{"compound": "LiMoOsAl", "space_group": "F-43m", "system": "Cd substituting for Al, 1 in 8", "method": "PBEsol+DMFT", "largest persistent d-electron local moment in the paramagnet [μ_B]": 0.069, "largest instantaneous d-shell moment m_inst [μ_B]": 1.751}
{"compound": "ordered LaCuAl2.5Ga0.5", "space_group": "Amm2, #38", "method": "DFT (r2SCAN)", "S-wave velocity of the polycrystalline material [km s⁻¹]": 3.382, "Debye temperature derived from elastic moduli [K]": 414.4}
{"compound": "TaPd", "space_group": "P4/nmm", "method": "GAM", "average DOS within approximately ±0.4 eV of the Fermi level [states/eV per atom]": 0.669}
{"compound": "Sr2Rh4Sn3Bi", "space_group": "P-4m2, #115", "method": "HLE17", "average DOS within approximately ±0.4 eV of the Fermi level [states/eV per atom]": 0.591}
{"compound": "Ti6VCrMn8", "space_group": "I4/mmm, #139", "method": "PET-OMat-S (machine-learned potential)", "volume [Å³ per atom]": 12.8}
{"compound": "(100) Ba3Al2GeSi surface", "space_group": "Imm2, #44", "system": "10.7 Å thick film", "method": "DFT-LDA", "average DOS within approximately ±0.2 eV of the Fermi level [states/eV per atom]": 0.903}
{"compound": "TiS3", "space_group": "P21/m", "system": "Pt substituting for S (site 1 of 3), 1 in 24", "expt.": "undoped TiS3 (P21/m): optical gap 1.0 eV (rounded literature value)", "method": "DFT-LDA", "computed maximum gap around the Fermi energy [eV]": 0.309, "computed HOMO-LUMO energy gap ΔEHL [eV]": 0.309}
{"compound": "NaGaCl4", "space_group": "P2_12_12_1, #19", "system": "Cd on the Na site (CdNa), 1 out of 4", "method": "DFT (PBEsol)", "cell length a [Å]": 6.065, "lattice constant b [Å]": 9.950, "c-axis length [Å]": 10.91, "average distance from the dopant site to its 6 nearest neighbors [Å]": 3.000, "relative change in volume per atom [%]": 4.797}
{"compound": "CaLa2O4", "space_group": "Fd-3m, #227", "system": "N on the O site (NO), 1 out of 32", "method": "DFT (r2SCAN)", "substitution energy E_sub [eV]": 5.79}
{"compound": "MnAl", "space_group": "P4/mmm, #123", "system": "Pb on the Al site (PbAl), 1 out of 16", "method": "BLYP", "remark": "doubtful: it includes the strain energy of another functional's geometry", "substitution energy E_sub [eV]": 3.04}
{"compound": "Sr2CaO3", "space_group": "Fddd", "system": "Sb substituting for Ca, 1 in 4", "method": "MACE-MPA-0 (machine-learned potential)", "substitution energy E_sub [eV]": 4.38}
{"compound": "ScZrBi", "space_group": "I4/mmm, #139", "system": "neutral Bi vacancy (VBi), 30 atoms per supercell", "method": "hybrid DFT (HSE06)", "average DOS within approximately ±0.4 eV of the Fermi level [states/eV per atom]": 0.831}
{"compound": "Pt5GaP", "space_group": "P4/mmm, #123", "system": "Pb on the Ga site (PbGa), 1 out of 4", "method": "DFT (r2SCAN)", "average DOS within approximately ±0.4 eV of the Fermi level [states/eV per atom]": 0.227}
{"compound": "(010) HfO2 surface", "space_group": "Pmn2_1, #31", "system": "10.2 Å thick film", "expt.": "bulk HfO2 (phase not stated): smallest direct gap 5.9 eV", "method": "DFT (r2SCAN)", "computed smallest direct gap [eV]": 4.638}
{"compound": "CaAuAgIn", "space_group": "F-43m, #216", "method": "optPBE-vdW", "average DOS within approximately ±0.4 eV of the Fermi level [states/eV per atom]": 0.395}
{"compound": "HfTi4NbN6", "space_group": "Pm, #6", "system": "Zr on the Ti site (ZrTi) (site 4 of 4), 1 out of 8", "method": "OFR2", "remark": "doubtful: it includes the strain energy of another functional's geometry", "substitution energy E_sub [eV]": 0.26}
{"compound": "PdGaF6", "space_group": "P-1", "system": "neutral F vacancy (site 2 of 3), 32-atom cell", "method": "r2SCAN+D3(BJ)", "average DOS within approximately ±0.4 eV of the Fermi level [states/eV per atom]": 0.371}
{"compound": "(010) InSn3Bi surface", "space_group": "P2_1/m, #11", "system": "8.0 Å thick film", "method": "PBEsol+D3(BJ)", "remark": "doubtful: the cells may differ in a second way, such as a distortion that only some of them made, so their differences needn't come from the stated change", "work function Φ [eV]": 4.13}
{"compound": "Cd3Zn2S4Te", "space_group": "Imm2", "system": "neutral Cd vacancy (site 1 of 3), 30-atom cell, from the pure elements", "method": "DFT (r2SCAN)", "E_form [eV]": 2.27}
{"compound": "Mg3Y4Ga", "space_group": "P4/mmm, #123", "system": "In on the Mg site (InMg) (next to 6 Mg and 8 Y), 1 out of 12", "method": "DFT (PBEsol)", "average DOS within approximately ±0.4 eV of the Fermi level [states/eV per atom]": 0.874}
{"compound": "(110) V3W3N4 surface", "space_group": "P4mm, #99", "system": "6.1 Å thick film", "method": "DFT (PBEsol)", "surface energy [J/m^2]": 1.92}
{"compound": "MnNiF6", "space_group": "R-3", "system": "Mg substituting for Mn, 1 in 4", "method": "DFT (r2SCAN)", "net spin magnetic moment per cell [μ_B]": 19, "largest local magnetic moment (spin contribution) [μ_B]": 2.647}
{"compound": "(100) Nb4VGe3 surface", "space_group": "I4/mcm, #140", "system": "10.0 Å thick film", "method": "HSE12s", "remark": "doubtful: it includes the strain energy of another functional's geometry", "surface energy [J/m^2]": 2.71}
{"compound": "(11-20) BaLaNO surface", "space_group": "R3m, #160", "system": "5.7 Å thick film", "method": "hybrid DFT (HSE06)", "average distance from each atom to its closest neighbor [Å]": 2.318, "slab thickness between the outermost nuclei [Å]": 3.917, "separation of the closest pair of atoms [Å]": 2.124}
{"compound": "ordered PtTeSe1.5S2.5", "space_group": "P1, #1", "method": "r2SCAN+rVV10", "B0 [GPa]": 36}
{"compound": "Mg2Rh5GaB2", "space_group": "P4/mbm", "system": "Cd substituting for Ga, 1 in 4", "method": "DFT-LDA", "remark": "doubtful: it includes the strain energy of another functional's geometry", "substitution energy E_sub [eV]": 1.77}
{"compound": "(100) FeSb2O6 surface", "space_group": "P4_2/mnm, #136", "system": "7.0 Å thick film", "method": "PET-OMat-S (machine-learned potential)", "surface energy [J/m^2]": 1.08}
{"compound": "Hf5C3Si2", "space_group": "C2/m, #12", "system": "neutral Si vacancy (VSi), 30-atom supercell, referenced to the pure elements", "method": "DFT (PBEsol)", "E_form [eV]": 2.56}
{"compound": "Mg5HgO6", "space_group": "C2/m, #12", "method": "HSE06+BSE", "n(589 nm) with excitonic effects": 2.009}
{"compound": "(100) NaFeF3 surface", "space_group": "Pnma, #62", "system": "11.3 Å thick film", "method": "DFT (r2SCAN)", "ionization energy [eV]": 3.84}
{"compound": "Ta2Nb2C5", "space_group": "Cm, #8", "method": "PET-OMat-S (machine-learned potential)", "Hill shear modulus [GPa]": 155.6, "Young's modulus (Voigt–Reuss–Hill average) [GPa]": 384.3, "ω_max(Γ) of the simulation cell [cm⁻¹]": 676.3, "Ta4C5–Nb4C5 mixing energy (I4/m endmembers as reference) [meV per atom]": 1.166, "νH": 0.235, "polycrystalline longitudinal sound velocity [km s⁻¹]": 6.990}
{"compound": "(11-20) ordered Hf0.5Ti0.5Pd2Al surface", "space_group": "P-6m2, #187", "system": "6.3 Å thick film", "method": "DFT (r2SCAN)", "surface energy [J/m^2]": 1.88}